Simulation summary

Ta2MoWCo8 [P-4m2] / SevenNet-0 (machine-learned potential) (remark: without LO-TO splitting) / highest phonon wavenumber at q = 0 (without LO–TO splitting) 355 cm^-1
CoAl2SO8 [Cmmm] / r2SCAN / volume per atom 8.4 Å³ per atom
CaInAlSe4 [I-4], +1% biaxial strain in the (100) plane / GLLB-SC / CBM effective mass 0.35 m0
In5AlP4As2 [P3m1], +2% biaxial strain in the (11-20) plane / PBEsol / volume per atom 26.1 Å³ per atom
VNbO4 [P21/m] / PBEsol / net spin moment 0.33 μB/atom
C9H7Bi3 [P-1] / LDA / D(E) averaged from about 0.4 eV below to about 0.4 eV above EF 0.135 states/eV per atom
Ga2SnGeO7 [Cm] / SG4 / volume per atom 12.1 Å³ per atom
VTiSi4 [F222], +1.5% biaxial strain in the (001) plane / MACE-MPA-0 (machine-learned potential) / volume per atom 13.5 Å³ per atom
KTmO2 [R-3m] / HSEsol / computed electronic band gap 0.00 eV
MgRh4In3 [Cmmm], on the lattice of MgRh4Al3 / PBEsol / D(E) averaged from about 0.2 eV below to about 0.2 eV above EF 0.160 states/eV per atom
C50H56F4N4S2 [P-1] / rVV10 / lattice constant a 6.978 angstrom / unit-cell edge length b 7.892 angstrom / unit-cell parameter c 20.28 angstrom / density ρ 1.346 g/cm³ / mean nearest-neighbour distance 1.165 angstrom [measured: a = 7.096, b = 8.053, c = 21.148 Å (on the paper's own axes)]
carbon diselenide [R-3c] / r²SCAN+D3(BJ) / computed direct band gap 2.506 eV
C14H16Ag2N6O8 [P-1] / LDA / computed direct band gap 2.738 eV
lithium cyanide [Pnma], +1.2% shear strain between [001] and [010] / HSE06 / mean nearest-neighbour distance 1.463 angstrom / shortest Li–X distance (X in the first shell) 2.052 angstrom / maximum first-shell Li–neighbour separation r_max 2.152 angstrom
Y4N2STe2 [C2/m], +1.6% uniaxial strain along [001], other dimensions held / HSE06 / computed electronic band gap 1.57 eV
Na2CdSiSe4 [I-42m] / LAK / computed electronic band gap 1.73 eV